Crystal  Symmetry  Case  lab value  Method  Remark  Maximum zone-center phonon frequency (no LO-TO splitting) [1/cm]
cubic Y-Cd compound YCd₃  Fm3̄m, No. 225  at 1 gigapascals  -  PET-OMat-S (machine-learned potential)  without LO-TO splitting  152
orthorhombic ordered Ge₀.₈₇₅Si₀.₁₂₅  Pmm2, No. 25  (100) biaxial strain, ε = +1.5%  -  LDA  without LO-TO splitting  387
orthorhombic ordered AlP₀.₅As₀.₂₅Sb₀.₂₅  Pmm2, No. 25  (010) biaxial strain, ε = -3%  -  LDA  without LO-TO splitting  439
tetragonal tin zinc arsenide (Sn₃Zn₃As₄)  P4̄2m, No. 111  -  -  PET-OMat-S (machine-learned potential)  without LO-TO splitting  162
Sc3In2N5  I4/mmm  -  -  PET-OMat-S (machine-learned potential)  without LO-TO splitting  606
monoclinic Sc₂In₂YAlN₆  Cm, No. 8  -  -  PET-OMat-S (machine-learned potential)  without LO-TO splitting  659
Zn4HfSiO8  I-4  -  -  MACE-MPA-0 (machine-learned potential)  without LO-TO splitting  792
Ti2W2Cu  Cm  -  -  MACE-MPA-0 (machine-learned potential)  without LO-TO splitting  237
wurtzite Si₀.₅Ge₀.₅  -  -  Si0.5Ge0.5 (diamond-type random alloy, Fd-3m): highest zone-centre phonon 490 cm⁻¹ (film, 300 K, Raman scattering)  PBE  without LO-TO splitting  398
orthorhombic Hf-Zr-Ni compound HfZr₂Ni₃  Amm2, No. 38  -  -  PET-OMat-S (machine-learned potential)  without LO-TO splitting  227
trigonal Zn₂HgSeTe₂  P3m1, No. 156  -  -  Stillinger-Weber (force field)  without LO-TO splitting  303
zinc-blende Si₀.₅Sn₀.₅  -  -  -  LDA  without LO-TO splitting  358
trigonal ordered Mg₀.₅Zn₀.₅Se  P3m1, No. 156  -  -  r2SCAN  without LO-TO splitting  294
tetragonal magnesium telluride (MgTe₃)  P4̄2₁m, No. 113  -  -  r2SCAN  without LO-TO splitting  235
tetragonal KScBiTaO₆  P4mm, No. 99  -  -  PET-OMat-S (machine-learned potential)  without LO-TO splitting  751
HfZr3O8  Pmm2  +1% biaxial strain in the (010) plane  -  PBE  without LO-TO splitting  679
tetragonal ordered Sr₀.₅Ba₀.₅ZrO₃  P4/mmm, No. 123  -  -  CHGNet 0.3.0 (machine-learned potential)  without LO-TO splitting  722
trigonal ordered GaTe₀.₂₅Se₀.₃₇₅S₀.₃₇₅  P3m1, No. 156  -  -  PBE+D3(BJ)  without LO-TO splitting  315
hexagonal strontium digallide  P6/mmm, No. 191  -  -  r2SCAN  without LO-TO splitting  221
Al2NP  P3m1  -2% biaxial strain in the (0001) plane  -  PET-MAD-S 1.6 (machine-learned potential)  without LO-TO splitting  672
wurtzite zinc(II) oxide  P6₃mc, No. 186  -  highest zone-centre phonon 551.7 cm⁻¹ (single crystal, 10 K, inelastic neutron scattering)  PBEsol  without LO-TO splitting  530
trigonal Hf₃S₄Se₂  P3m1, No. 156  -  -  PBE+D3(BJ)  without LO-TO splitting  324
Pb2SSe  P4/nmm  -  -  LDA  without LO-TO splitting  190
AlB2-type niobium diboride  P6/mmm, No. 191  +2% [0001] uniaxial strain, lateral dimensions fixed  -  SevenNet-l3i5 (machine-learned potential)  without LO-TO splitting  790
orthorhombic gold silver antimonide (AuAg₂Sb₃)  Amm2, No. 38  -  -  PET-OMat-S (machine-learned potential)  without LO-TO splitting  137
Au2SiP2  Cmcm  -  -  PBE  without LO-TO splitting  550
tetragonal cesium yttrium cadmium nitride (CsYCdN₂)  P4̄m2, No. 115  -  -  PET-MAD-S 1.6 (machine-learned potential)  without LO-TO splitting  409
rhombohedral ordered AlAs₀.₅Sb₀.₅  R3m, No. 160  -  -  PBE  without LO-TO splitting  348
rock-salt niobium mononitride  -  cell parameters taken from ZrN  -  rVV10  without LO-TO splitting  217
cubic Li-Pd-Ag compound Li₂PdAg  Fm3̄m, No. 225  -  -  PBE  without LO-TO splitting  396
Mg4As2Se  P-6m2  -  -  PET-OMat-S (machine-learned potential)  without LO-TO splitting  421
WSTe  -  two-dimensional (2D) nanosheet, biaxially strained in plane by +0.5%  -  PET-MAD-S 1.6+D3(BJ) (machine-learned potential)  without LO-TO splitting  379